Calculated properties

r2SCAN gives triclinic MgAl2SeS2Te (#1) a static permittivity of 7.5.

r2SCAN gives rhombohedral BaGeO3 (#148) ((11-20) in-plane biaxial strain of +1%, no out-of-plane cell relaxation) a static permittivity of 15.3.

r2SCAN predicts that tetragonal Cs2BiOF5 (#107) has a static permittivity of 5.8.

PBEsol gives monoclinic Lu7InO12 (#6) (lattice parameters set to Sc7InO12 values) a static permittivity of 15.9.

r2SCAN predicts that monoclinic Rb2LaYTe4 (#10) has a static permittivity of 11.7.

PBEsol predicts that IrAsTe (Pca21) (remark: doubtful) has a static permittivity of 25.2.

PBEsol gives monoclinic TlPF4 (#5) a static permittivity of 18.0.

r2SCAN gives cubic Cs2NaGaF6 (#225) a static permittivity of 6.6.

PBEsol predicts that rhombohedral MgLu2SiO6 (#148) (remark: doubtful: two programs disagree under PBEsol) has a static permittivity of 23.9.

r2SCAN predicts that M'-YTaO4 (#13) ((010) in-plane biaxial strain of -1.5%, no out-of-plane cell relaxation) has a static permittivity of 14.7.

r2SCAN gives orthorhombic Be2CdS2Se (#36) a static permittivity of 9.2.

PBEsol gives tetragonal Na3VO4 (#121) a static permittivity of 5.3.

r2SCAN predicts that K3MoO3F3 (R3) has a static permittivity of 6.5.

PBEsol predicts that tetragonal Ca2Ag2SeTeF2 (#99) (remark: doubtful) has a static permittivity of 18.1.

r2SCAN gives brownmillerite-type Sr2In2O5 (-1% [001] uniaxial strain) a static permittivity of 12.9.

r2SCAN predicts that monoclinic Li2CdThTe4 (#10) has a static permittivity of 42.8.

PBEsol+D3(BJ) predicts that pyrite-type MgO2 ((001) plane strained biaxially by -0.5%) has a static permittivity of 6.4.

PBEsol predicts that monoclinic Cs5F4Cl (#12) (+2.25% [100]/[010] shear strain) has a static permittivity of 13.2.

r2SCAN gives GaTaO4 (F-43m) a static permittivity of 3.8.

PBEsol predicts that ScInN2 (R3m) (remark: doubtful) has a static permittivity of 13.1.

PBEsol predicts that monoclinic Sr3Al2As4 (#15) (remark: doubtful) has a static permittivity of 17.6.

When unstrained Li2O (Fm-3m) is measured, the static permittivity is 8.1 (single crystal, 298 K). r2SCAN gives anticotunnite Li2O ((001) plane strained biaxially by -2.4%) a static permittivity of 11.1.

r2SCAN predicts that scheelite-type ScVO4 (I41/a) has a static permittivity of 21.8.

r2SCAN predicts that ZrGeO4 (Cmmm) has a static permittivity of 23.3.

r2SCAN gives Li2CdCl2Br2 (Cmmm) a static permittivity of 27.1.

r2SCAN predicts that hexagonal LaCuO2 (#194) has a static permittivity of 12.2.

LDA+U gives Y2VAsO8 (I-4m2) a static permittivity of 10.2.

PBEsol gives RbSnInF6 (P1) a static permittivity of 14.1.

r2SCAN gives triclinic BeCdGeS3O (#1) ((010) plane strained biaxially by +1%) a static permittivity of 9.4.

r2SCAN predicts that rhombohedral Li5H4F (#166) has a static permittivity of 11.9.

r2SCAN predicts that BaMgPH (P63mc) has a static permittivity of 12.0.

In the lab, unstrained BP (F-43m) shows a static permittivity of 11. r²SCAN+D3(BJ)-ATM gives zinc-blende BP (uniaxial ε_[110] = +2%, ε_⊥ = 0) a static permittivity of 8.8.